With GGA-PBEsol, we obtain for trinickel silicide (Ni3Si) (Pm-3m) a bulk resistivity at room temperature of 35.7 micro-ohm cm. Experiment gives Ni3Si (Pm-3m) a resistivity of 90 μΩ cm (295 K, upper end of the range 80–90 quoted in a review's table).

Calculations on Na3BaGe3 (P63/m) with linear response in PBEsol yield an EPC constant λ of 0.29.

Calculations on the (312) face of cobalt distannide (CoSn2) (I4/mcm) with r²SCAN yield a work function of 4.38 eV.

With r²SCAN, we obtain for Y3SnN (Pm-3m) a formation energy from the elements of -1.20 eV atom⁻¹.

Calculations on LaIr2Ge2 (P4/nmm) with isotropic Eliashberg theory in r2SCAN yield an isotropic Eliashberg Tc (r2SCAN) of 1.8 K. Experiment gives it a superconducting temperature of 1.5 K.

With r2SCAN with independent particles and HSE06's gap, we obtain for double perovskite strontium magnesium tungstate (I4/m) (gap: own, wavelength: 532, thickness: 500) a spread of the absorption onset energy E_onset between polarisations of 0.01 eV, a linear absorption coefficient at a wavelength of 532 nm of 0.00 per μm, a photovoltaic efficiency limit for an absorber thickness of 500 nm of 0.0 %, an electronic contribution to the relative permittivity at the independent-particle level of 4.13 and a νd of 27.6.

With Boltzmann equation in the hybrid HSE06, with Ga's mass set to 27, we obtain for Y2GaTe (Cmcm) (temperature: 300, mass of: Ga, mass: 27.0) a mean relative phonon linewidth at room temperature (BTE, HSE06, one element's mass changed) of 0.93 %, a wave-like tunneling fraction of κL at room temperature from the HSE06 Boltzmann transport equation with one element's atomic mass altered of 1.65 %, a 4ph share of the total scattering rate of heat-carrying phonons at room temperature (HSE06 phonon BTE, mass substitution on one element) of 8.4 % and a 50% heat accumulation mean free path Λ50 at room temperature from the Boltzmann transport equation (HSE06, mass substitution on one element) of 30.5 nm.

Calculations on Fe5Pt4 (I4/mmm) (j: 0.95, double counting: fixed, bands: r2scan, kelvin: 600) with r2SCAN+DMFT at 600 K with J = 0.95 eV and a fixed double counting yield a relative change in ρ at one-tenth of the assumed scattering rate of 4 %, a thermoelectric power factor S²σ of the paramagnetic phase at 600 K from DMFT of 0.3 μW/(cm K²) and a paramagnetic-state electron thermal conductivity at 600 K from dynamical mean-field theory of 16.0 W/m·K.

Calculations on Cu2Al2SeS3 (C2) with r2SCANh yield a cell volume per atom of 19.1 Å3/atom.

With AMSET without the carriers' screening of phonons (r2SCAN's bands fitted to HSE06's, with spin-orbit coupling), we obtain for zinc-blende cadmium selenide a μn at 600 K from AMSET of 170 cm² V⁻¹ s⁻¹, a maximum n-type power factor at 600 K (AMSET) of 3.9 μW/(cm K²), a Seebeck coefficient calculated with AMSET at 600 K and an electron concentration of 10¹⁹ cm⁻³ of -139 μV K⁻¹, a maximum n-type thermoelectric figure of merit at 600 K for an assumed κL of 0.19, a second-best-axis μn at 600 K computed with AMSET of 170 cm² V⁻¹ s⁻¹ and an electron POP scattering rate at 600 K (undoped crystal) of 77.8 per ps.

With HSE, we obtain for PbZrO4 (P2/c) a theoretical band gap of 3.29 eV.

With r2SCAN+rVV10, we obtain for Er3CuGeS7 (P6_3) a bulk modulus B of 73 GPa.

With r2SCAN with independent particles and HSE06's gap, we obtain for Na2HgGeTe4 (I-42m) a spread of the absorption onset energy E_onset between polarisations of 0.71 eV, an electronic contribution to the relative permittivity at the independent-particle level of 9.66, a photovoltaic efficiency limit for an absorber thickness of 30 nm of 4.9 % and a linear absorption coefficient at a wavelength of 589 nm of 15.72 per μm.

With r2SCAN+rVV10, we obtain for Ba4BiAsO (I4mm) a formation energy from the elements of -1.77 eV atom⁻¹.

With an optimally tuned hybrid with spin-orbit coupling, we obtain for AgCdAlTe3 (Cc) a theoretical band gap of 1.65 eV.

Calculations on Ta2Pd3Se8 (Pbam) with strained cells' stresses (r2SCAN) yield an input longitudinal modulus for the AMSET calculation of 48 GPa.

Calculations on Cu2InBS4 (I-4) with AMSET without the carriers' screening of phonons (r2SCAN's bands fitted to HSE06's, with spin-orbit coupling) yield a polar optical phonon (POP) fraction of intrinsic electron scattering at 600 K of 92 %, a best-to-worst-axis S²σ ratio at 600 K from AMSET, at the electron concentration that maximizes the best-axis S²σ of 1.2, an AMSET power factor at 600 K and optimal electron doping along the most favourable axis of 5.9 μW/(cm K²), an AMSET n-type conductivity at 600 K for n = 10¹⁹ cm⁻³ of 113 S/cm and a μn from AMSET at 600 K and 10¹⁹ electrons/cm³ of 70 cm² V⁻¹ s⁻¹.

With r2SCAN+rVV10, we obtain for the (001) surface of K2C2O4 (Pbam) a surface energy γ of 0.47 J/m2.

Calculations on ScInO3 (10-14) (R-3) with r²SCAN yield a surface energy γ of 1.48 J/m2.

Calculations on Sc4SbTe4 (C2/m) with r2SCAN+rVV10 yield a shear modulus of 35 GPa and an E-modulus of 86 GPa.

Calculations on magnesium orthogermanate (Mg2GeO4) (Pnma) with HSE yield a largest principal value of the lattice thermal conductivity tensor at room temperature (HSE06, phonon BTE) of 8.73 W/m·K.

Calculations on CsAuTe (Pmma) with rev-vdW-DF2 yield a cell volume per atom of 39.4 Å3/atom. When it is measured, the volume is 39.55 Å³/atom (diffraction).

Calculations on Al8Se (I4/mmm) with r²SCAN yield a ρ of 3.23 g/cm^3, a decomposition energy (negative if stable) of 330 meV atom⁻¹, a cohesive energy (E_coh) of 3.33 eV atom⁻¹ and an electronic density of states at the Fermi level N(EF) of 0.43 per eV per atom.

Calculations on K2SnP2S6 (P-3) with r2SCAN+rVV10 yield a theoretical band gap of 0.88 eV.